Simulation summary

Formula & Space group & System & Method & Remark & Result & measured \\
\hline
quadruple perovskite SrCu3Fe4O12 & Im-3 & - & DFT (r2SCAN) & - & largest local moment 3.16 μ_B; volume magnetization μ$_{0M}$ 0.79 T; absolute value of the spin polarization at E$_F$ 77 %; energy gain of the FM state over the most stable alternative spin configuration 29 meV per magnetic atom & - \\
europium(II) phosphate (Eu$_3$(PO$_4$)$_2$) & R$\bar{3}$m & - & DFT (r2SCAN) & - & E$_f$ -3.09 eV per atom & - \\
half-Heusler MnPtBi & - & - & DFT (r2SCAN) & - & crystal density 11.71 g/cm^3; formation energy with respect to competing phases 114 meV atom⁻¹; cohesive energy per atom 4.12 eV per atom; DOS at the Fermi level 0.30 per eV per atom & - \\
Cs$_2$BeSiO$_4$ & F$\bar{4}$3m & - & r2SCAN+rVV10 & - & net spin moment 0.00 μB/atom & - \\
KWF$_6$ & Immm & - & r2SCAN+U & - & calculated direct band gap 1.98 eV & - \\
Rb$_2$NiBr$_6$ & P2$_1$/m & - & r2SCAN+rVV10 & - & calculated energy gap 1.97 eV & - \\
LiMn3Pt2Sn3 & Imm2 & - & DFT (r2SCAN) & - & crystal density 8.57 g/cm^3; cohesive energy per atom 3.94 eV per atom; DOS at the Fermi level 0.47 per eV per atom & - \\
CsK$_2$ScV$_2$O$_8$ & P$\bar{3}$m1 & - & r2SCAN+rVV10 & - & net spin moment 0.00 μB/atom & - \\
LiBaBi & P6$_3$/mmc & - & DFT (r2SCAN) & - & crystal density 5.82 g/cm^3; formation energy with respect to competing phases -67 meV atom⁻¹; cohesive energy per atom 3.00 eV per atom & - \\
Cs$_3$AcI$_6$ & R$\bar{3}$ & - & DFT-PBE & - & net spin moment 0.00 μB/atom & - \\
Li$_2$HfS$_3$ & Immm & - & rev-vdW-DF2 & - & first-step mass loss due to S release 11.1 % & - \\
Cs$_2$MoCl$_4$ & P4/mmm & - & hybrid DFT (HSE06) & - & largest local moment 0.83 μ_B; volume magnetization μ$_{0M}$ 0.00 T & - \\
EuNiGaAl3 & Cmcm & - & DFT (r2SCAN) & - & atomic volume 17.6 Å^3/atom & - \\
Tl5Se2I & I4/mcm & - & r2SCAN+rVV10 & - & net spin moment 0.00 μB/atom & - \\
TiAl$_2$ & Immm & - & DFT (r2SCAN) & - & atomic volume 16.1 Å^3/atom & TiAl2 (Cmmm): volume 16.09 Å³/atom (diffraction) \\
vanadium(V) oxide (V$_2$O$_5$) & Cc & - & hybrid DFT (HSE06) & - & calculated direct band gap 4.34 eV & V2O5 (Pmmn): smallest direct gap 2.3 eV (powder, diffuse reflectance) \\
NdMn$_4$Al$_8$ & I4/mmm & - & DFT (r2SCAN) & 4f moments left out & largest local moment 2.86 μ_B; volume magnetization μ$_{0M}$ 0.00 T; absolute value of the spin polarization at E$_F$ 0.0 %; energy gain of the FM state over the most stable alternative spin configuration -8 meV per magnetic atom & - \\
Ti$_3$MnPt$_2$Si$_3$ & Amm2 & - & DFT (r2SCAN) & - & crystal density 8.56 g/cm^3; formation energy with respect to competing phases 18 meV atom⁻¹; cohesive energy per atom 5.65 eV per atom; DOS at the Fermi level 0.52 per eV per atom & - \\
LaAuO$_2$ & R$\bar{3}$m & - & hybrid DFT (HSE06) & - & calculated energy gap 3.72 eV & - \\
α-tin(II) sulfide & - & - & rev-vdW-DF2 & - & E$_f$ -0.54 eV per atom & formation enthalpy -100 kJ/mol (298 K) \\
LaRuI & P$\bar{3}$m1 & - & vdW-DF-cx & - & atomic volume 30.8 Å^3/atom & - \\
EuAuGe & Imm2 & - & DFT (r2SCAN) & - & shear modulus 39 GPa; Young modulus 100 GPa & - \\
Ba$_3$Ir$_2$O$_9$ & R$\bar{3}$m & - & DFT (r2SCAN) & - & E$_f$ -1.90 eV per atom & - \\
Li$_3$CuO$_3$ & P4$_2$/mnm & - & hybrid DFT (HSE06) & - & calculated energy gap 2.93 eV & Li3CuO3 (phase not stated): band gap 0.88 eV (298 K, n-type) \\
Ni$_5$Zr$_3$Te$_6$ & P31m & - & r2SCAN+rVV10 & - & E$_f$ -0.62 eV per atom & - \\
NiAlCrO$_4$ & P2$_1$ & - & r2SCAN+U & - & largest local moment 2.44 μ_B; volume magnetization μ$_{0M}$ 0.17 T; energy gain of the FM state over the most stable alternative spin configuration -37 meV per magnetic atom & - \\
PmAu$_2$Bi & Fm$\bar{3}$m & - & DFT (r2SCAN) & - & crystal density 13.10 g/cm^3; formation energy with respect to competing phases 79 meV atom⁻¹; DOS at the Fermi level 0.36 per eV per atom & - \\
Hf$_3$Ni$_3$Sb$_4$ & Cm & - & r2SCAN+rVV10 & - & atomic volume 20.9 Å^3/atom & - \\
Zr$_3$Si$_2$B$_4$ & Immm & - & DFT-PBE & - & atomic volume 12.4 Å^3/atom & - \\
KPt$_2$S$_3$ & R$\bar{3}$m & - & r2SCAN+rVV10 & - & crystal density 6.46 g/cm^3; formation energy with respect to competing phases -33 meV atom⁻¹; cohesive energy per atom 4.51 eV per atom & KPt2S3 (phase not stated): density 6.44 g/cm³ (288 K) \\
O3-NaScO2 & R-3m & no spin & DFT (r2SCAN) & - & calculated energy gap 4.59 eV & - \\
Rb3FeCl5 & Cmcm & - & r2SCAN+rVV10 & - & crystal density 3.29 g/cm^3; formation energy with respect to competing phases 53 meV atom⁻¹; cohesive energy per atom 3.44 eV per atom & - \\